First-principles data

Within HSE06+D3, a nanosheet of HfSHBr [R3m] (2-layer stack) is found to have a computed minimum direct band gap of 1.732 eV and a direction-averaged hole mass m_h (harmonic mean) of 0.547 m0.
Hg₄BeTe₅(010) [Cm] (d_slab = 4.5 Å) was studied in r2SCAN+D4, where its computed minimum direct band gap equals 1.792 eV.
Within r2SCAN meta-GGA, a (11-20) film of SrGeF (about 8 Å thick (on the ordered crystal's own axes), with Si for the outermost Ge) is found to have a computed minimum direct band gap of 0.485 eV.
Within HSE03, Ga₄BNP₄(010) [Cm] (d_slab = 7.2 Å) is found to have a computed minimum direct band gap of 1.716 eV.
Within HISS+SOC, a slab model of the (112̄0) surface of InCdSbSe (around 9 Å in thickness, indices relative to the ordered structure's axes, outermost Sb exchanged for Bi) is found to have a computed minimum direct band gap of 1.652 eV.
Within r2SCAN+D3(BJ)-ATM+SOC, potassium dichloroiodate(I) (KICl₂) [C2/c] is found to have a computed minimum direct band gap of 2.505 eV.
Within HSE12, a nanosheet of hafnium diselenide (HfSe₂) [R3̄m] (2-layer stack) is found to have a computed minimum direct band gap of 2.525 eV. Measurements on bulk HfSe2 (1T, P-3m1) find a smallest direct gap of 2.02 eV (reflectivity).
Within r2SCAN+rVV10, the (110) facet of vanadium mononitride (VN) [I4₁md] (d_slab = 7.5 Å) is found to have a computed minimum direct band gap of 0.164 eV.
2H-aluminium phosphide(112̄0) (d_slab = 7.7 Å) was studied in HSE06@PBE, where its computed minimum direct band gap equals 2.729 eV. Experimentally, bulk AlP (zincblende, F-43m) has a smallest direct gap of 3.63 eV (4 K, optical).
V₂Pd₃S₈ [P3̄m1] was studied in sX-LDA, where its computed minimum direct band gap equals 2.255 eV.
Within optB88-vdW, HfAg₂BaSe₄(001) [I222] (d_slab = 12.7 Å) is found to have a computed minimum direct band gap of 1.385 eV.
Within DFT-LDA, PdLa₂O₂ [I4/mmm] is found to have a computed minimum direct band gap of 0.540 eV.
TlLiKSb(112̄0) [R3m] (d_slab = 9.4 Å) was studied in HSE12, where its computed minimum direct band gap equals 1.170 eV.
TlY₂RbS₄ [P6̄m2] was studied in HSE06 hybrid DFT, where its computed minimum direct band gap equals 3.689 eV.
Within HISS, a slab model of the (001) surface of TlCO₂H (~9 Å thick) is found to have a computed minimum direct band gap of 4.458 eV.
ZnBeS₂ [Cm] was studied in BEEF-vdW, where its computed minimum direct band gap equals 3.472 eV.